[DFT (PBEsol)] trigonal Nb₆CN₅ (space group #164): lowest zone-center optical phonon frequency (negative if imaginary) = 89.85 cm⁻¹
[HSE06 hybrid DFT] cubic IrRhAgGa (space group #216), with the lattice vectors of IrRhZnGa (remark: without LO-TO splitting): top zone-centre optical mode = 259 cm⁻¹
[r²SCAN+rVV10] rhombohedral MgVI₄ (space group #166), uniaxial strain ε = +3.6% along [11-20]: total magnetic moment per atom = 0.50 μB per atom
[r²SCAN+rVV10] tetragonal Mg₂AgAu₄ (space group #139): atomic volume = 18.5 Å³/atom
[r2SCAN meta-GGA] cubic RbSrMg₄ (space group #216): formation energy = 0.09 eV/atom
[DFT (PBEsol)] tetragonal silicon (Si) (space group #96): average ε∞ = 24.66, directionally averaged long-wavelength refractive index = 4.966; vs experiment: Si (Fd-3m): electronic permittivity = 11.8 (298 K), refractive index = 3.5 (mid-infrared)
[r2SCAN meta-GGA] BeZn4S4Te (space group R3m), -2.4% uniaxial strain along [11-20]: atomic volume = 20.0 Å³/atom
[RPA@r²SCAN] rhombohedral Hf₂PSe₂ (space group #166): formation energy = -1.40 eV/atom
[DFT (PBEsol)] monoclinic La₃YSc₂Se₃S₃ (space group #8): density of states within about 0.4 eV of the Fermi energy = 0.490 states/eV per atom, VRH shear modulus G = 41.90 GPa, Young's modulus E in the Hill approximation = 108.3 GPa, VRH Poisson's ratio = 0.293, longitudinal sound velocity vl (polycrystalline) = 5.002 km/s, aggregate shear-wave velocity VS = 2.707 km/s
[DFT (PBEsol)] Ti2TaWN2 (space group P4mm): resistivity–mean free path product in the basal plane = 6.155 10⁻¹⁶ Ω m², ρ0 × λ (∥ c) = 38.39 10⁻¹⁶ Ω m², VRH Poisson's ratio = 0.293, longitudinal sound velocity vl (polycrystalline) = 5.891 km/s, aggregate shear-wave velocity VS = 3.186 km/s, elastic-constant Debye temperature TD = 461.9 K
[DFT (PBEsol)] tetragonal ZrRuAu₂ (space group #123): c13 = 163.1 GPa, c33 = 272.0 GPa, c44 = 110.7 GPa, polarization-averaged intraband plasma energy = 2.502 eV, intraband plasma frequency ωp (E ∥ ab) = 2.421 eV, intraband plasma frequency ωp (E ∥ c) = 2.656 eV
[GFN1-xTB (tight binding)] α-bismuth telluride, uniaxial strain ε = -1.2% along [1-100]: strain energy per atom = 0.368 meV atom⁻¹, uniaxial tensile stress (negative in compression) = -0.318 GPa
[HSE06 hybrid DFT] AgInGeO4 (space group I-4): calculated direct band gap = 2.683 eV
[WC] tetragonal gallium nitride (GaN) (space group #136) (remark: doubtful: it includes the strain energy of another functional's geometry): relative energy vs. the wurtzite polymorph = 58.03 meV atom⁻¹
[r2SCAN meta-GGA] LaSbO4 (space group Cmmm): hole effective mass (harmonic mean over directions) = 1.073 m_e
[PET-OMat-S (machine-learned potential)] monoclinic RbTlCuAuI₄ (space group #5), uniaxial strain ε = -1% along [100] (remark: without LO-TO splitting): top zone-centre optical mode = 241 cm⁻¹
[AFQMC] cubic gallium antimonide: bulk modulus B0 = 71 GPa; vs experiment: bulk modulus = 57.4 GPa (single crystal, 302 K, from single-crystal elastic constants)
[rigid-ion Morse (force field)] two-layer pseudowollastonite (calcium metasilicate), (001) biaxial strain, ε = -1%: atomic volume = 13.3 Å³/atom; vs experiment: unstrained CaSiO3 (C2/c): volume = 13.27 Å³/atom (diffraction)
[vdW-DF2] antiperovskite Sr3PbO (space group Pm-3m), +2% biaxial strain in the (110) plane, other dimensions held: lowest zone-center optical phonon frequency (negative if imaginary) = 50.21 cm⁻¹
[r2SCAN meta-GGA] tetragonal Ba₂Sr₂P₂O (space group #139), (001) biaxial strain, ε = +2%: strain energy per atom = 7.997 meV atom⁻¹, average in-plane stress (σxx + σyy)/2 (tensile > 0) = 2.157 GPa
[N12] monoclinic SnGeSi₂O₈ (space group #10): atomic volume = 9.0 Å³/atom
[r2SCAN meta-GGA] NiCoSe2 (space group R-3m): lowest zone-center optical phonon frequency (negative if imaginary) = 93.60 cm⁻¹
[DFT (PBEsol)] cubic WGe (space group #198), uniaxial strain ε = -1.5% along [111]: lowest zone-center optical phonon frequency (negative if imaginary) = 90.34 cm⁻¹
[r²SCAN+rVV10] FeIr2Rh (space group I-4m2), at 4 GPa: calculated bandgap energy = 0.00 eV